Simulation summary

RbK2Li3Cu3P3O12 (P1, No. 1) / hybrid DFT (HSE06) / magnetic moment: 0.00 μB/atom
Th3Co3Sn4 intermetallic (I-43d, No. 220) / DFT (r2SCAN) / shear modulus G: 32 GPa / tensile modulus: 83 GPa
copper scandium oxide (CuSc3O6) (R-3, No. 148) / DFT (r2SCAN) / ρ: 4.32 g/cm3 / energy relative to competing phases: 40 meV/atom / crystal binding energy relative to isolated atoms: 6.31 eV per atom
Cs2Hg2I4Br2·H2O (Pc, No. 7) / r2SCAN+rVV10 / V/N: 33.2 Å3/atom; vs expt.: volume 34.30 Å³/atom (296 K, diffraction)
Ca4Ni3VP8O28 (P1, No. 1) / r2SCAN+U / shear modulus G: 35 GPa / tensile modulus: 92 GPa
tantalum molybdenum carbide (TaMo4C5) (P63/mmc, No. 194) / DFT (r2SCAN) / shear modulus G: 224 GPa / tensile modulus: 553 GPa
K2NH2 (10-1) surface (C2, No. 5) / r2SCAN+rVV10 / surface energy: 0.13 J/m2
SnGaSbO6 (P42nm, No. 102) / DFT-LDA / V/N: 11.0 Å3/atom